First-principles data

## K3O(NO2) (I4cm, No. 108)
r2SCAN results
crystal density: 2.24 g/cc
formation energy ΔE_cp relative to the most competing phases: 22 meV/atom
E_coh per atom: 3.34 eV per atom

## Co4Si (P-3m1, No. 164)
r2SCAN results
crystal density: 7.41 g/cc
formation energy ΔE_cp relative to the most competing phases: 290 meV/atom
E_coh per atom: 4.62 eV per atom
total density of states (TDOS) at E_F: 0.52 per eV per atom

## Sr2CuO3 (Pmmm, No. 47)
r2SCAN results
crystal density: 5.47 g/cc
formation energy ΔE_cp relative to the most competing phases: 25 meV/atom
E_coh per atom: 4.96 eV per atom

## perovskite NaMnF3, transition: Néel
r2SCAN+U fit to orders, Monte Carlo results
T_N (fit to magnetic configurations): 62 K
expt.: Néel temperature = 60 K (neutron scattering)

## CeNiPt4 (P-6m2, No. 187)
r2SCAN results
crystal density: 15.39 g/cc
formation energy ΔE_cp relative to the most competing phases: 35 meV/atom
E_coh per atom: 5.94 eV per atom
total density of states (TDOS) at E_F: 1.07 per eV per atom

## SrMgHgSn (F-43m)
r2SCAN results
crystal density: 6.56 g/cc
formation energy ΔE_cp relative to the most competing phases: 86 meV/atom
E_coh per atom: 2.27 eV per atom

## PbSnO3 (P6_322, No. 182)
HSE06 results
calculated E_gap: 4.17 eV
expt.: PbSnO3 (Fd-3m): band gap = 2.8 eV (powder, UV-vis diffuse reflectance)

## CrRhSbO6 (P4_2nm, No. 102)
r2SCAN+U results
largest atomic magnetic moment: 2.30 μ_B
saturation magnetization: 0.24 T
energy by which FM order is favored over the best competing order: 39 meV per magnetic atom

## HfTiIr2Sn2 (P-6, No. 174)
r2SCAN results
magnetization M: 0.00 Bohr magnetons per atom

## NaNO3 (R3m, No. 160)
PBE results
crystal density: 2.17 g/cc
formation energy ΔE_cp relative to the most competing phases: 35 meV/atom
E_coh per atom: 4.06 eV per atom
expt.: NaNO3 (R-3c): density = 2.2 g/cm³ (specific gravity relative to water), cohesive energy = 1795.4 kJ/mol (enthalpy of atomisation at 298 K)

## Lu2(CN2)3 (R-3c, No. 167)
G0W0@r2SCAN (with r2SCAN's spin-orbit coupling added) results
smallest direct bandgap in single-shot GW (G₀W₀) with spin–orbit effects: 6.49 eV
calculated G0W0+SOC direct–fundamental gap difference: 0.13 eV

## CoMn3O4 (I-42m, No. 121)
r2SCAN+U results
magnetization M: 0.25 Bohr magnetons per atom

## As2S3 (P63cm)
r2SCAN+rVV10 results
crystal density: 3.19 g/cc
formation energy ΔE_cp relative to the most competing phases: 26 meV/atom
E_coh per atom: 3.22 eV per atom
expt.: As2S3 (orpiment, P21/c): density = 3.49 g/cm³ (from X-ray cell); As2S3 (phase not stated): cohesive energy = 3.32 eV per atom (heats of formation)

## Y2Rh3Si5 (C2/c, No. 15)
r2SCAN results
formation energy: -1.03 eV per atom

## HgBr2 (P-3m1, No. 164)
r2SCAN+rVV10 results
magnetization M: 0.00 Bohr magnetons per atom

## NaCuO2 (Cmcm, No. 63)
r2SCAN+rVV10 results
crystal density: 3.92 g/cc
E_coh per atom: 3.91 eV per atom

## HgNO3 (C2/m, No. 12)
r2SCAN+rVV10 results
formation energy: -0.37 eV per atom

## MnCo4B2P (I4/mcm)
r2SCAN results
formation energy: -0.28 eV per atom

## SrMnO3 (Pm-3m)
r2SCAN+U+rVV10 fit to orders, mean field results
molecular-field Néel point (fit to ordered spin states): 255 K

## LaAu2 (Fd-3m, No. 227)
PBE results
formation energy: -0.56 eV per atom

## antiperovskite Mg3SbN
AFQMC on cohesion (with the RPA's size correction) results
AFQMC cohesive energy: 3.27 eV per atom
relative correlation contribution to the cohesive energy: 49 %

## Ni2MnGe (I4/mmm)
r2SCAN results
formation energy: -0.29 eV per atom

## Rb3Au3PbSb (R3m)
PBE results
formation energy: -0.30 eV per atom

## Lu2Mg17 (R-3m, No. 166)
r2SCAN results
volume: 23.6 Å3/atom

## Mo2Ni3Ir3 (P-6m2, No. 187)
r2SCAN results
crystal density: 14.86 g/cc
formation energy ΔE_cp relative to the most competing phases: 24 meV/atom
E_coh per atom: 6.02 eV per atom
total density of states (TDOS) at E_F: 0.70 per eV per atom

## W2MnFe3 (P6_3/mmc, No. 194)
r2SCAN results
crystal density: 13.01 g/cc
formation energy ΔE_cp relative to the most competing phases: 137 meV/atom
E_coh per atom: 5.39 eV per atom
total density of states (TDOS) at E_F: 0.76 per eV per atom

## EuGa (C2/m, No. 12)
PBE results
magnetization M: 0.00 Bohr magnetons per atom

## Gd2CuS4 (C2/m)
PBE results
largest atomic magnetic moment: 6.86 μ_B
saturation magnetization: 0.00 T
energy by which FM order is favored over the best competing order: -5.1 meV per magnetic atom

## RuOF (Pmn21)
r2SCAN results
calculated E_gap: 0.28 eV

## PaTe3 (Cmcm, No. 63)
rev-vdW-DF2 results
calculated E_gap: 0.00 eV

## brannerite-type MgV2O6
r2SCAN results
crystal density: 3.66 g/cc
E_coh per atom: 5.77 eV per atom

## Cd2AlPN4 (I-4)
r2SCANh results
formation energy: -0.64 eV per atom